Computed values

According to revPBE, Co$_{3}$FeSi$_{4}$ [#146] (remark: doubtful) has a near-Fermi-level density of states (DOS, window half-width ≈ 0.4 eV) of 0.542 states/eV per atom and a spin polarization near the Fermi level of -27.30 %.
At the SevenNet-l3i5 (machine-learned potential) level, a neutral C vacancy (site 3 of 6) in TiTaNbC3 [Pm] (24-atom cell, from the pure elements) shows a defect formation energy of 0.8 eV.
According to DFT (PBE), a (010)-oriented surface of W$_{3}$Ti [#65] (4.5 Å slab) (remark: doubtful: it includes the strain energy of another functional's geometry) has a surface energy γ of 3.0 J/m².
At the r²SCAN+D3(BJ) level, Ga$_{3}$AlSb$_{4}$ [#156] (remark: doubtful: it includes the strain energy of another functional's geometry) shows a formation enthalpy of -0.2 eV/atom.
At the DFT (PBEsol) level, the (11-20) surface of YAl2Si2 [P-3m1] (6.3 Å film) shows a Fermi-level density of states of 0.318 states/eV per atom.
At the r2SCAN meta-GGA level, the (110) surface of V2CN [P4/mmm] (4.1 Å film) shows an electron work function of 3.7 eV.
At the RPBE level, a (11-20)-oriented surface of O3-ScNaO$_{2}$ (4.7 Å slab) (remark: doubtful: it includes the strain energy of another functional's geometry) shows a surface energy γ of 1.5 J/m².
According to DFT (PBEsol), a neutral O vacancy (site 3 of 5) in GeSiO4 [C2] (36-atom cell) has a calculated max. energy gap near E$_{F}$ of 3.973 eV and a calculated occupied-unoccupied gap of 3.973 eV.
According to DFT (PBEsol), a (110)-oriented surface of rock-salt InP (3.9 Å slab) has an electron work function of 4.7 eV. In the lab, InP (F-43m) shows a work function of 4.45 eV (single crystal, (110) face, n-type surface).
According to DFT (PBEsol), a (001)-oriented surface of WC [#63] (7.4 Å slab) has an electron work function of 4.6 eV. Experiment gives WC (P-6m2) a work function of 3.6 eV (Richardson value, A = 2.7 A/cm2K2, thermionic emission).
According to DFT (PBE), a (100)-oriented surface of BiGaNi$_{2}$ [#31] (8.1 Å slab) has an average nearest-neighbor distance of 2.493 Å, a separation of the film's two opposite outermost atomic planes of 6.355 Å and a shortest interatomic distance d$_{min}$ of 2.402 Å.
At the DFT (PBE) level, an isolated sheet of GeSe shows a VBM depth below vacuum of 4.5 eV.
According to PET-OMAD-S (machine-learned potential), a (11-20)-oriented surface of ZnMgSe$_{2}$ [#156] (8.2 Å slab) has a surface energy γ of 0.4 J/m².
According to HSE06 hybrid DFT, a (010)-oriented surface of Sb$_{2}$SeTe$_{2}$ [#12] (8.4 Å slab) has a calculated direct band gap of 0.937 eV. Experimentally, bulk Sb2SeTe2 (alloy, R-3m) has a band gap of 0.42 eV (98 K, FTIR).
At the DFT (PBE) level, M'-TaYO$_{4}$ shows a calculated band gap of 4.1 eV. In the lab, it shows an optical gap of 5.1 eV (at an unstated temperature, from absorption and luminescence, on a powder).
According to DFT (PBE), a neutral vacant germanium site (site 2 of 2) in SiGe$_{5}$N$_{8}$ [#82] (28-atom cell, chemical potentials of the pure elements) has a defect formation energy of 7.7 eV.